{"compound": "rhombohedral InSe", "system": "two-dimensional structure, 3 layers", "method": "DFT (LDA)", "remark": "doubtful", "EA [eV]": 4.85, "measured": "InSe (layered, R3m): electron affinity 4.45 eV (few layers)"}
{"compound": "K2Pb2Si2O7", "space_group": "P-3", "system": "N substituting for O (2-fold site), 1 in 14", "method": "WC", "remark": "doubtful", "net magnetic moment of the simulation cell (spin only) [μ_B]": 1, "max. atomic spin moment ms [μ_B]": 0.437}
{"compound": "LiPd2Sn", "space_group": "Fm-3m", "system": "Au substituting for Pd, 1 in 16", "method": "DFT (PBEsol)", "DOS within ~0.4 eV of EF [states/eV per atom]": 0.401}
{"compound": "S2Se", "space_group": "C2, monoclinic", "method": "revPBE+D3(BJ)", "remark": "doubtful: it relaxed to a cell whose proportions differ from the given one's by over 8%", "shear modulus (VRH average) [GPa]": 18.11, "VRH Young's modulus [GPa]": 43.93, "enthalpy of mixing ΔH_mix with respect to pure P3221 selenium and P3221 sulfur [meV atom⁻¹]": 26.74, "Poisson's ratio (Voigt–Reuss–Hill average)": 0.213}
{"compound": "ordered AlP0.5Sb0.5(11-20) slab", "space_group": "R3m, rhombohedral", "system": "10.3 Å film", "method": "DFT (PBEsol)", "E_surf [J/m²]": 0.64}
{"compound": "Al3Ga4S12Sc", "space_group": "R3, rhombohedral", "method": "mBJ", "electron effective mass m* [m0]": 0.35}
{"compound": "GeSSe3Sn", "space_group": "Cm, monoclinic", "system": "two-dimensional structure, 2 layers", "method": "PBE+D3(BJ)", "average nearest-neighbor distance [Å]": 2.545, "geometric thickness (center to center of the outermost atoms) [Å]": 8.982, "average spacing between neighboring layers [Å]": 5.865}
{"compound": "cristobalite-type AlO4P(100) slab", "space_group": "I-4, tetragonal", "system": "5.1 Å film", "method": "DFT (PBE)", "EA [eV]": 2.75}
{"compound": "H2Ti", "system": "(101)-cut slab, about 8 Å thick, with Cl for the outermost H", "method": "revPBE", "calculated band gap [eV]": 0.00}
{"compound": "Ge2O12SiSn3", "space_group": "P2, monoclinic", "method": "DFT (PBE)", "highest Γ-point phonon frequency of the simulation cell [cm⁻¹]": 939.8, "formation energy referenced to the P2 phases of SnSiO4 and SnGeO4 [meV atom⁻¹]": 4.706}
{"compound": "alpha-quartz SiO2", "space_group": "P3221", "system": "B substituting for Si, 11.1% B", "method": "DFT (PBEsol)", "calculated largest energy gap near the Fermi level [eV]": 5.494, "calculated HOMO-LUMO gap [eV]": 0.000, "measured": "undoped SiO2 (hexagonal, P3121): band gap 8.9 eV (direct)"}
{"compound": "Bi2SSeTe", "system": "two-dimensional structure", "method": "DFT (LDA)", "calculated band gap [eV]": 0.88}
{"compound": "Ga6SSe2Te3", "system": "two-dimensional structure", "method": "DFT (LDA)", "remark": "doubtful", "EA [eV]": 4.00}
{"compound": "PtSn4(110) slab", "space_group": "Ccce, orthorhombic", "system": "8.3 Å film", "method": "PW91", "remark": "doubtful: it includes the strain energy of another functional's geometry", "E_surf [J/m²]": 0.52}
{"compound": "MnFeCo", "space_group": "P3m1", "method": "SevenNet-0 (machine-learned potential)", "remark": "without LO-TO splitting", "highest optical phonon frequency at Γ [cm⁻¹]": 376}
{"compound": "B2 CuSc(110) slab", "space_group": "Pm-3m, cubic", "system": "18.5 Å film", "method": "optB86b-vdW", "remark": "doubtful: it includes the strain energy of another functional's geometry", "E_surf [J/m²]": 1.49}
{"compound": "ilmenite NiTiO3", "space_group": "R-3", "method": "DFT (PBEsol)", "remark": "not the ground state", "cell volume per atom [Å^3/atom]": 9.8, "measured": "volume 10.11 Å³/atom (diffraction)"}
{"compound": "ScSbSe2Te", "space_group": "R3m", "system": "sheet, 3 layers", "method": "PBE+D3(BJ)", "cleaving energy [J/m²]": 0.52}
{"compound": "Cr2Se2Te", "space_group": "R3m", "system": "sheet, 1 layer", "method": "DFT (LDA)", "remark": "doubtful", "ionization potential (IP) [eV]": 5.40}
{"compound": "SSeW", "system": "two-dimensional structure", "method": "hybrid DFT (HSE06)", "ionization potential (IP) [eV]": 5.76}
{"compound": "AlAsGaSb(11-20) slab", "space_group": "P3m1, trigonal", "system": "6.2 Å film", "method": "DFT (PBE)", "EA [eV]": 4.60}
{"compound": "alpha-AgF2", "space_group": "Pbca, orthorhombic", "method": "DFT (LDA)", "DOS within ~0.4 eV of EF [states/eV per atom]": 0.590}
{"compound": "hcp Au", "space_group": "P63/mmc", "system": "(0001) surface, 7.3 Å film", "method": "EAM (force field)", "E_surf [J/m²]": 0.79, "measured": "Au (fcc, Fm-3m): mean surface energy 1.4 J/m²"}
{"compound": "α-SnO", "space_group": "P4/nmm", "method": "PBE+D3(BJ)", "cell volume per atom [Å^3/atom]": 17.3, "measured": "volume 17.46 Å³/atom (diffraction)"}
{"compound": "rocksalt NTi(001) slab", "system": "4.2 Å film", "method": "LDA (VWN)", "remark": "doubtful: it includes the strain energy of another functional's geometry", "E_surf [J/m²]": 1.86}
{"compound": "AgS2Sc(11-20) slab", "space_group": "R3m, rhombohedral", "system": "7.4 Å film", "method": "hybrid DFT (HSE06)", "calculated band gap [eV]": 2.78}
{"compound": "InNaSeTe(100) slab", "space_group": "C2/m, monoclinic", "system": "8.0 Å film", "method": "DFT (PBEsol)", "average nearest-neighbor distance [Å]": 2.759, "film thickness (nucleus to nucleus) [Å]": 7.182, "shortest nearest-neighbor distance [Å]": 2.580}
{"compound": "CoNiSi2", "space_group": "P4/mmm, tetragonal", "method": "SevenNet-0 (machine-learned potential)", "remark": "doubtful: it relaxed to a cell whose proportions differ from the given one's by over 8%", "formation energy from the elements [eV/atom]": -0.40}
{"compound": "Pd", "system": "(10-10)-cut slab, about 9 Å thick, with Ru for the outermost Pd", "method": "DFT (LDA)", "calculated band gap [eV]": 0.00}
{"compound": "Ge4H", "system": "sheet, with F for the outermost H", "method": "MS2", "calculated Eg^dir [eV]": 0.347}
{"compound": "PTi", "space_group": "P63/mmc, hexagonal", "method": "DFT (PBEsol)", "cell volume per atom [Å^3/atom]": 15.0}
{"compound": "Al4AsGaP4(11-20) slab", "space_group": "R3m, rhombohedral", "system": "7.8 Å film", "method": "DFT (r2SCAN)", "E_surf [J/m²]": 0.95}